| Compound | Symmetry | Case | Functional | Remark | Result | measured |
|---|---|---|---|---|---|---|
| Co4NiPtGa6 | I4/mmm | - | PBEsol | - | electronic density of states near the Fermi level (within about 0.4 eV) 0.442 states/eV per atom; Hill shear modulus 74.71 GPa; Young's modulus (Voigt–Reuss–Hill average) 198.8 GPa; highest zone-center phonon frequency of the computed cell 284.0 cm⁻¹; νH 0.330; polycrystalline longitudinal elastic wave velocity vl 5.327 km/s | - |
| tetragonal MgAu5Al | No. 123 | - | HSE06 | - | computed band gap 0.00 eV | - |
| cubic Au2In | No. 227 | - | OFR2 | - | formation energy per atom -0.05 eV atom⁻¹ | - |
| CaPtWO6 | P312 | - | r2SCAN | - | cell volume per atom 13.0 Å^3/atom | - |
| tetragonal SrMgZnN2 | No. 107 | - | PBEsol | - | cell volume per atom 15.9 Å^3/atom | - |
| Al3P2As | I-4m2 | +0.5% biaxial strain in the (001) plane | r2SCAN | - | frequency of the lowest Γ-point optical mode (negative values denote imaginary frequencies) 118.0 cm⁻¹; mean κ_lat (T = 300 K) 54.75 W/m-K; κL perpendicular to c at 300 K 62.87 W/m-K; mean phonon thermal conductivity κph at 300 K, excluding phonon-isotope scattering 54.75 W/m-K | - |
| rhombohedral Cd2Sn2S3Se | No. 160 | - | PET-OMAD-S (machine-learned potential) | - | frequency of the lowest Γ-point optical mode (negative values denote imaginary frequencies) 51.48 cm⁻¹ | - |
| HfZr2PtS8 | C2/m | - | PBEsol | - | average Zr-site bond length (6 nearest neighbors) 2.551 Å | - |
| tetragonal Cs4SeTe | No. 123 | - | PBEsol | - | Hill shear modulus 4.80 GPa; Young's modulus (Voigt–Reuss–Hill average) 12.77 GPa; elastic modulus C11 18.45 GPa; elastic modulus C12 9.90 GPa; elastic modulus C13 8.54 GPa | - |
| rhombohedral GeSb2S2Te2 | No. 160 | - | HSE06 | - | computed smallest direct gap 0.149 eV | - |
| orthorhombic W2RuCu | No. 65 | - | PBEsol | - | intrinsic resistivity at 300 K 13.7 μΩ·cm | - |
| tetragonal zinc silicate | No. 121 | - | rSCAN | - | conduction-band effective mass 0.37 m0 | - |
| orthorhombic HfSnS4 | No. 30 | - | WC | doubtful: it includes the strain energy of another functional's geometry | formation energy per atom -0.88 eV atom⁻¹ | - |
| YAlO3 | Imma | -1% uniaxial strain along [100] | PBEsol | - | cell volume per atom 10.0 Å^3/atom | unstrained YAlO3 (P63/mmc): volume 12.34 Å³/atom (diffraction) |
| GaSnSb | P-3m1 | - | PBEsol | - | frequency of the lowest Γ-point optical mode (negative values denote imaginary frequencies) 29.20 cm⁻¹ | - |
| orthorhombic Li2Al | No. 65 | - | LDA (VWN) | - | electronic density of states near the Fermi level (within about 0.2 eV) 0.284 states/eV per atom | - |